Calculated properties

Calculations on monoclinic AgP2 in P21/c (+2% biaxial strain in the (100) plane, other dimensions held) with HSE yield a computed band gap of 1.3 eV.
With GGA-PBEsol, we obtain for hexagonal KGeAs in P63mc a frequency of the lowest Γ-point optical mode (negative values denote imaginary frequencies) of 44.80 cm^-1.
With optPBE-vdW, we obtain for HfMoS3Te in P3m1 (+1.6% biaxial strain in the (0001) plane) an average DOS within approximately ±0.2 eV of the Fermi level of 0.358 states/eV per atom, a strain energy of 6.380 meV atom⁻¹ and a mean biaxial stress (tension positive) of 2.886 GPa.
Calculations on hexagonal RbBaP in P63/mmc with LAK yield an electron band mass of 0.36 m_e.
With rev-vdW-DF2, we obtain for epsilon-InSe in P-6m2 (at 6 GPa) a volume per atom of 26 Å3/atom.
With r²SCAN, we obtain for Al2BN2P in Imm2 an electron band mass of 0.33 m_e.
Calculations on monoclinic ordered Ge0.625Si0.375 in Pm with r²SCAN (remark: without LO-TO splitting) yield a highest-frequency Γ mode without LO–TO splitting of 411 cm^-1.
With HSE, we obtain for orthorhombic HfMg5 in Cmmm a compression modulus of 48 GPa.
Calculations on rhombohedral ordered Mg1.5Zn0.5SiO4 in R-3m with r²SCAN yield a computed band gap of 4.6 eV.
With HISS, we obtain for tetragonal LaAg2Sn2 in I4/mmm a computed band gap of 0.0 eV.
With CHGNet 0.3.0 (machine-learned potential), we obtain for orthorhombic Hf3ZrTi2Au3Cu3 in Cmm2 (+2.4% uniaxial strain along [001]) a volume per atom of 18 Å3/atom.
Calculations on rhombohedral CaZrBi2 in R-3m (+2.4% uniaxial strain along [1-100]) with r²SCAN yield a unit-cell parameter c of 22.20 Å, a theoretical density of 7.525 g/cm^3, a mean nearest-neighbour distance of 3.069 Å, a shortest Bi–neighbor distance in the first coordination shell of 3.022 Å, a maximum distance from Bi to its first-shell neighbors of 3.224 Å and an avg. transverse strain εT of -0.726 %.
Calculations on monoclinic ordered Rh2Al0.5Ga0.5Si2 in C2/m with DFT-LDA yield an average DOS within approximately ±0.4 eV of the Fermi level of 0.248 states/eV per atom.
With PBEsol+SOC, we obtain for tetragonal Rh3Co2 in I4/mmm an average DOS within approximately ±0.4 eV of the Fermi level of 1.520 states/eV per atom, a maximum local spin moment of 1.411 Bohr magnetons and a max. abs. orbital moment on a single atom of 0.068 Bohr magnetons.
With HISS+SOC, we obtain for orthorhombic Nb3CuAu2Zn6 in Cmmm (-3.6% uniaxial strain along [010]) a volume per atom of 15 Å3/atom.
Calculations on trigonal LaScNi2Ga2 in P-3m1 with GGA-PBEsol yield an electron-phonon resistivity at 300 K of 56 uOhm cm.
With r2SCAN+rVV10, we obtain for hexagonal MoTe2 in P-6m2 (remark: without LO-TO splitting) a highest-frequency Γ mode without LO–TO splitting of 294 cm^-1. In the lab, MoTe2 (P63/mmc) shows a highest zone-centre phonon of 290 cm⁻¹ (micro-Raman).
Calculations on trigonal HfSnS4 in P-3m1 (+0.5% biaxial strain in the (0001) plane) with r2SCAN+D3(BJ) yield a lattice strain Δd/d0 of the (0001) planes of -0.282 %.
Calculations on HfRuAl2 in F-43m with GLLB-SC (remark: doubtful) yield an electron band mass of 0.34 m_e.
With HSE, we obtain for MgYZn4 in P6/mmm (remark: without LO-TO splitting) a highest-frequency Γ mode without LO–TO splitting of 236 cm^-1.
Calculations on rhombohedral ordered In0.75Al0.25As in R3m (+2.4% uniaxial strain along [11-20]) with DFT-LDA yield a volume per atom of 26 Å3/atom.
Calculations on rhombohedral LaGaIn2O6 in R-3 with r2SCAN+rVV10 yield an electron band mass of 0.36 m_e.
With HLE16, we obtain for rhombohedral Sc6WO12 in R-3 (+3.6% shear strain between [1-100] and [0001]) a computed band gap of 3.1 eV.
With HSE, we obtain for triclinic ScInGeAl in P-1 an average DOS within approximately ±0.4 eV of the Fermi level of 0.329 states/eV per atom.